DFT results

formula, space group, case, functional, remark, result, experiment
RbBiO2, C2/c, "(001) surface, 5.0 Å film", HSE06, -, ionization potential 5.11 eV, -
WNbTa₂O₈, "Pmmm, no. 47", -, LDA, -, formation energy -2.93 eV per atom, -
B2 CoAl, Pm-3m, -, PBE, -, volume 11.6 Å³ per atom, -
Ni₂CoSi₆, "Immm, no. 71", -, PBE, -, lattice constant a 3.823 Å; lattice constant b 5.382 Å; lattice constant c 11.47 Å; density 4.854 g/cm³; mean distance to the nearest neighbour 2.325 Å; mean distance from Si to its 4 nearest neighbours 2.338 Å, -
zinc oxide, "R3m, no. 160", -, PBEsol, -, computed widest gap near the Fermi level 0.637 eV; computed gap between filled and empty levels 0.637 eV, "ZnO (phase not stated): band gap 3.4 eV (bulk, experimental value)"
CuAu-ordered Ga₂AsP, "P-4m2, no. 115", -, LDA, -, computed band gap 1.01 eV, "Ga2AsP (alloy, F-43m): band gap 2.0 eV (300 K)"
tetragonal PTO, -, -, PBEsol, -, volume 12.6 Å³ per atom, "volume 12.68 Å³/atom (298 K, diffraction)"
Zn₅S₃Se₂(11-20) slab, "R3m, no. 160", 5.8 Å slab, LDA, -, ionization potential 6.11 eV, -
Ti₂LaKO₆, "P4/mmm, no. 123", "neutral V_La defect, periodic cell with 40 atoms", r2SCAN, -, computed widest gap near the Fermi level 2.199 eV; computed gap between filled and empty levels 0.000 eV, -
molybdenum mononitride, "P6₃/mmc, no. 194", -, PBEsol, -, density of states within about 0.4 eV of the Fermi level 0.419 states/eV per atom, -
WTaO₄(100) slab, "Cmmm, no. 65", 14.0 Å slab, PBE, -, density of states within about 0.2 eV of the Fermi level 0.467 states/eV per atom, -
GaAl3As4, P1, "Si substituting for Ga, 1 in 4", PBE+D3(BJ), doubtful: it includes the strain energy of another functional's geometry, substitution energy 1.53 eV, -
Ti₂WHf₂C₅, "R3m, no. 160", -, PBE, doubtful: it includes the strain energy of another functional's geometry, formation energy -0.73 eV per atom, -
Ni₅CoFeMn, "P4/mmm, no. 123", "neutral V_Ni defect (next to 2 Co, 2 Fe, 2 Mn and 6 Ni), periodic cell with 32 atoms", PBEsol, -, mean outward shift of the defect site's first shell of neighbours -0.025 Å; largest shift of a host atom 0.070 Å, -
Ge3Si3N8, Cc, "Bi substituting for Ge (site 3 of 3), 1 in 6", PBE, "doubtful: the moment doesn't fit the electron count, so bands are partly filled on this k-mesh", computed widest gap near the Fermi level 1.212 eV; computed gap between filled and empty levels 0.000 eV, -
fluorite-type platinum dialuminide, "Fm-3m, no. 225", "Sn_Al defect, substitution level 1/16", PBE, -, density of states within about 0.4 eV of the Fermi level 0.383 states/eV per atom, -
Sn₂Au₄K, "I4/mcm, no. 140", "La_K defect, substitution level 1/4", PBE, -, density of states within about 0.4 eV of the Fermi level 0.369 states/eV per atom, -
NiKPS₄, "P4₂/mnm, no. 136", "neutral V_K defect, periodic cell with 28 atoms", r2SCAN, -, mean outward shift of the defect site's first shell of neighbours -0.002 Å; largest shift of a host atom 0.031 Å, -
NbSSe, -, 2D form, LDA, doubtful, density of states within about 0.4 eV of the Fermi level 0.657 states/eV per atom, -
GaIn₂AlTeSe₃, "Cm, no. 8", -, HSEsol, doubtful: it includes the strain energy of another functional's geometry, energy of mixing from In3GaTeSe3 and Al3GaTeSe3 in the Cm structure 13.26 meV/atom, -
manganese phosphorus trisulfide, -, 2D form, WC, not the ground state, largest spin moment on one atom 3.952 μB, -
MnAlO3, P-1, "Zn substituting for Mn, 1 in 6", HSE06, doubtful, computed widest gap near the Fermi level 1.954 eV, -
indium monoselenide, "R3m, no. 160", -, PBE+D3(BJ), -, lattice constant a 4.025 Å; lattice constant c 24.82 Å; density 5.543 g/cm³; mean distance to the nearest neighbour 2.655 Å; mean spacing of the layers 8.275 Å, "a = 4.005, c = 24.96 Å (rhombohedral, X-ray diffraction), density 5.53 g/cm³ (rhombohedral)"
boron nitride, "Fmm2, no. 42", "2D form, 5 ML", rev-vdW-DF2, -, ionization potential 6.04 eV, -